crystal & space group & case & functional & remark & result & expt. \\
\hline
Mn$_2$Cu$_3$Ni$_3$ & P$\bar{4}$m2, no. 115 & - & LDA & - & magnetic moment per atom 1.12 Bohr magnetons per atom & - \\
TiCuAl$_2$ & P4/mmm, no. 123 & constrained to the CoCuAl$_2$ lattice & LDA & - & density of electronic states g(E) within roughly 0.2 eV on either side of the Fermi level 0.403 states/eV per atom; ⟨v$_F$⟩ 5.170 10⁵ m/s & - \\
WSeTe & Cm, no. 8 & - & rVV10 & - & hole eff. mass (directional harmonic avg.) 1.196 m0 & - \\
vacancy-ordered double perovskite Rb2TiCl6 & Fm-3m & - & PBE & - & ρ$_{calc}$ 2.654 g/cm^3; average nearest-neighbor distance ⟨d$_{NN}$⟩ 2.645 Å; lattice parameter along the a axis 10.26 Å; average distance from the Ti site to its 6 nearest neighbors 2.363 Å & density = 2.92 g/cm³ (298 K), a = 9.94 Å (K2PtCl6 type (J1_1)) \\
ReO3-type WO$_3$ & - & -1.5% biaxial strain parallel to (001) & BLYP & - & minimum optical phonon frequency ω$_{min}$ at the Γ point (imaginary modes negative) -318.2 cm^-1 & - \\
AgAlSb$_4$O$_{12}$ & P2/m, no. 10 & - & SevenNet-l3i5 (machine-learned potential) & - & mean atomic volume 12.4 Å^3/atom & - \\
ZrV4N5 & Immm & +2.4% uniaxial strain along [100] & GFN1-xTB (tight binding) & - & mean atomic volume 8.7 Å^3/atom & - \\
Ga$_2$AsCl & Pmn2$_1$, no. 31 & - & PBEsol & - & lattice parameter along the a axis 3.945 Å; cell length b 5.708 Å; lattice constant c 9.238 Å; ρ$_{calc}$ 3.989 g/cm^3; average nearest-neighbor distance ⟨d$_{NN}$⟩ 2.426 Å; minimum first-shell coordination distance d$_{min}$ of Cl 2.488 Å & - \\
SrAl2HfO6 & P4/mmm & - & HSE06+D3(BJ)-ATM & - & calculated bandgap 3.60 eV & - \\
CuFe & P$\bar{6}$m2, no. 187 & constrained to the NiFe lattice & PBE & - & magnetic moment per atom 1.14 Bohr magnetons per atom & unstrained CuFe (alloy, Fm-3m): saturation moment per atom = 1.162 μB (0 K, saturation magnetization) \\
PbSi$_3$C$_3$Sn & P3m1, no. 156 & - & PBEsol & - & density of electronic states g(E) within roughly 0.2 eV on either side of the Fermi level 0.226 states/eV per atom & - \\
CaMgSi & Pnma, no. 62 & +0.8% uniaxial strain parallel to [001] & PBE & - & strain energy 0.330 meV/atom; uniaxial stress (tension positive) 0.587 GPa & - \\
CdHg$_2$S$_3$ & C222, no. 21 & - & Stillinger-Weber (force field) & - & mean atomic volume 25.0 Å^3/atom & - \\
Ag$_3$Pd$_3$GaSb & R3m, no. 160 & - & PET-OMat-S (machine-learned potential) & - & C$_{11}$ 138.9 GPa; C$_{12}$ 109.7 GPa; C$_{13}$ 73.66 GPa; C$_{33}$ 163.2 GPa; C$_{44}$ 8.53 GPa & - \\
Ag2AlGaSe4 & I-4 & - & PET-MAD-S 1.6 (machine-learned potential) & without LO-TO splitting & highest-frequency Γ mode without LO–TO splitting 339 cm^-1 & - \\
PbHgS$_2$ & R$\bar{3}$m, no. 166 & external pressure of 4 GPa & LDA & - & minimum optical phonon frequency ω$_{min}$ at the Γ point (imaginary modes negative) 68.01 cm^-1 & - \\
Pd$_3$AuCu$_4$ & Pmm2, no. 25 & - & PET-OMat-S (machine-learned potential) & - & Hill shear modulus 46.24 GPa; Hill Young's modulus E$_H$ 125.8 GPa; Poisson's ratio (Voigt–Reuss–Hill average) 0.361; longitudinal wave speed c$_L$ in a polycrystal 4.312 km/s; shear sound speed (polycrystalline) 2.011 km/s; Debye temperature derived from elastic moduli 279.8 K & - \\
In$_3$Sc$_2$N$_5$ & R$\bar{3}$m, no. 166 & - & vdW-DF-cx & doubtful: it includes the strain energy of another functional's geometry & E$_f$ -0.77 eV/atom & - \\
ZnTe & R3m & - & RPBE & - & incompressibility 35 GPa & ZnTe (zincblende, F-43m): bulk modulus = 51 GPa \\
WSSe & P3m1, no. 156 & - & PBE+D3(BJ) & - & calculated bandgap 0.67 eV & WSSe (P3m1): optical gap = 1.84 eV (film, 1 layer, photoluminescence band centre) \\
GaBAsSb & R3m, no. 160 & external pressure of 5 GPa & LDA & - & density of electronic states g(E) within roughly 0.2 eV on either side of the Fermi level 0.349 states/eV per atom; ⟨v$_F$⟩ 9.226 10⁵ m/s & - \\
Ti$_6$AlN$_7$ & C2/m, no. 12 & - & PBE & - & density of electronic states g(E) within roughly 0.4 eV on either side of the Fermi level 0.358 states/eV per atom; Hill shear modulus 184.1 GPa; Hill Young's modulus E$_H$ 450.4 GPa; Poisson's ratio (Voigt–Reuss–Hill average) 0.223; longitudinal wave speed c$_L$ in a polycrystal 9.990 km/s; shear sound speed (polycrystalline) 5.965 km/s & - \\
Fe$_5$Ni$_3$ & Cmmm, no. 65 & - & SevenNet-l3i5 (machine-learned potential) & - & mean atomic volume 11.4 Å^3/atom & - \\
HfSnGe$_2$O$_8$ & Cmmm, no. 65 & - & PBE & - & electron effective mass 0.25 m0 & - \\
Al$_4$As$_3$Sb & Cm, no. 8 & biaxially strained by +4.5% in the (010) plane, cell otherwise fixed & PBEsol & - & electron effective mass 0.07 m0 & - \\
Ga4TeSe2S & P3m1 & - & r2SCAN+D4 & without LO-TO splitting & highest-frequency Γ mode without LO–TO splitting 319 cm^-1 & - \\
KNbO3 & Amm2 & - & GW (G₀W₀@LDA) & - & calculated minimum vertical band gap 4.257 eV & - \\
WTi3O8 & C222 & - & SevenNet-l3i5 (machine-learned potential) & without LO-TO splitting & highest-frequency Γ mode without LO–TO splitting 688 cm^-1 & - \\
NaBr$_2$F & P4/mmm, no. 123 & external pressure of 1.5 GPa & PET-MAD-S 1.6+D3(BJ) (machine-learned potential) & - & mean atomic volume 22.0 Å^3/atom & - \\
Cd2SeSO8 & Amm2 & +1.6% biaxial strain in the (001) plane & PBE & - & largest Se–ligand distance in the first coordination shell 1.697 Å; lattice strain Δd/d$_0$ of the (001) planes -1.454 % & - \\
LiAlO$_2$ & Cmmm, no. 65 & constrained to the LiGaO$_2$ lattice & HSE06@PBE & - & calculated minimum vertical band gap 5.437 eV & - \\
protoenstatite (MgSiO$_3$) & - & -2.4% biaxial strain parallel to (001) & PET-OMAD-S+D3(BJ) (machine-learned potential) & - & strain energy 9.759 meV/atom; half-trace of the in-plane stress tensor (compression negative) -6.343 GPa & - \\